Ru<sub>3</sub>NiSi<sub>4</sub> (#6) by r2SCAN+rVV10 => DOS within ~0.2 eV of E<sub>F</sub> 0.404 states/eV per atom
HfZr2In (Fm-3m) by r2SCAN+rVV10 => DOS within ~0.2 eV of E<sub>F</sub> 1.454 states/eV per atom, average Fermi velocity 2.247 10⁵ m/s
NiAs-type nickel bismuthide by TPSS => DOS within ~0.2 eV of E<sub>F</sub> 0.640 states/eV per atom, average Fermi velocity 6.258 10⁵ m/s
InGa<sub>2</sub>Bi<sub>3</sub> (#119), biaxially strained by +1% in the (001) plane by PBEsol+D3(BJ) => DOS within ~0.2 eV of E<sub>F</sub> 0.137 states/eV per atom
CoCuAl (#156) by WC => DOS within ~0.2 eV of E<sub>F</sub> 0.877 states/eV per atom, average Fermi velocity 2.523 10⁵ m/s, spin polarization near the Fermi level -49.93 %, largest single-site spin moment (m<sub>max</sub>) 1.107 μB
ZrRu<sub>2</sub>N<sub>3</sub> (#71) by DFT-PBEsol => DOS within ~0.2 eV of E<sub>F</sub> 0.728 states/eV per atom
L12 Pd<sub>3</sub>Au by DFT-PBE => DOS within ~0.2 eV of E<sub>F</sub> 1.318 states/eV per atom
LaCo<sub>2</sub>P<sub>2</sub> (#139), lattice fixed to that of LaRu<sub>2</sub>P<sub>2</sub> by DFT-PBEsol => DOS within ~0.2 eV of E<sub>F</sub> 0.667 states/eV per atom, spin polarization near the Fermi level -0.26 %, largest single-site spin moment (m<sub>max</sub>) 0.773 μB [experimental value: LaCo2P2 (I4/mmm): ordered moment 0.44 μB (for Co, by neutron diffraction, on a polycrystal)]
Y2GaP3 (P-6m2) by DFT (LDA) (remark: doubtful) => DOS within ~0.2 eV of E<sub>F</sub> 0.320 states/eV per atom
CuSn<sub>2</sub>ZnO<sub>4</sub> (#99), 2 GPa by r2SCAN+rVV10 => DOS within ~0.2 eV of E<sub>F</sub> 0.203 states/eV per atom
CoAlNi2 (R3m) by DFT-PBE => DOS within ~0.2 eV of E<sub>F</sub> 1.213 states/eV per atom, average Fermi velocity 2.152 10⁵ m/s, spin polarization near the Fermi level -49.86 %, largest single-site spin moment (m<sub>max</sub>) 1.316 μB, free-carrier plasma energy averaged over all directions 4.739 eV, ω<sub>p</sub> (basal plane) 4.850 eV
magnesium peroxide (#136) by revTPSS => DOS within ~0.2 eV of E<sub>F</sub> 1.562 states/eV per atom
Al<sub>3</sub>Ag (#221) by DFT-PBE => DOS within ~0.2 eV of E<sub>F</sub> 0.347 states/eV per atom, average Fermi velocity 12.96 10⁵ m/s, Voigt–Reuss–Hill shear modulus 20.66 GPa, E<sub>VRH</sub> 57.15 GPa, stiffness matrix element C11 137.1 GPa, stiffness matrix element C12 53.30 GPa
SiC (Cm) by DFT-PBEsol => DOS within ~0.2 eV of E<sub>F</sub> 0.217 states/eV per atom
Ti4NbN5 (R-3m), +1.5% uniaxial strain along [0001] by DFT (LDA) => DOS within ~0.2 eV of E<sub>F</sub> 0.394 states/eV per atom, strain energy 2.599 meV per atom, uniaxial normal stress (compression negative) 6.142 GPa
ThCr2Si2-type YIr<sub>2</sub>Si<sub>2</sub> by SCAN => DOS within ~0.2 eV of E<sub>F</sub> 0.297 states/eV per atom
MnFe<sub>2</sub> (#164), ε<sub>biax</sub> = +1.5% in the (0001) plane, all other strains zero by DFT-PBE => DOS within ~0.2 eV of E<sub>F</sub> 1.233 states/eV per atom, average Fermi velocity 2.725 10⁵ m/s, spin polarization near the Fermi level 53.11 %, largest single-site spin moment (m<sub>max</sub>) 2.139 μB, ⟨σ<sub>∥</sub>⟩ (tension positive) 7.297 GPa
Nb2Cr2CN (P4mm), -4.5% uniaxial strain along [100], other dimensions held by SCAN => DOS within ~0.2 eV of E<sub>F</sub> 0.343 states/eV per atom
face-centered cubic iridium, 4.5 GPa by revTPSS => DOS within ~0.2 eV of E<sub>F</sub> 0.895 states/eV per atom, average Fermi velocity 8.007 10⁵ m/s, free-carrier plasma energy averaged over all directions 10.78 eV, ⟨ρλ⟩ (orientational average) 3.679 10⁻¹⁶ Ω m² [experimental value: Ir (Fm-3m): product of resistivity and mean free path 3.8 10⁻¹⁶ Ω m² (film, 295 K, by Fuchs' model, Fuchs-Sondheimer fit of resistivity against thickness)]
TiNbMoSi6 (P2) by rSCAN => DOS within ~0.2 eV of E<sub>F</sub> 0.310 states/eV per atom
trigonal Zr4BNS2 (P-3m1, #164) by DFT-PBE (remark: doubtful) => DOS within ~0.2 eV of E<sub>F</sub> 0.151 states/eV per atom
TiTaMo<sub>2</sub> (#123) by DFT (r2SCAN) => DOS within ~0.2 eV of E<sub>F</sub> 1.237 states/eV per atom, average Fermi velocity 4.568 10⁵ m/s
PtLi4 (Im-3m) by DFT-PBEsol => DOS within ~0.2 eV of E<sub>F</sub> 0.224 states/eV per atom
Pb2NiN2 (I4/mmm) by TPSS => DOS within ~0.2 eV of E<sub>F</sub> 0.741 states/eV per atom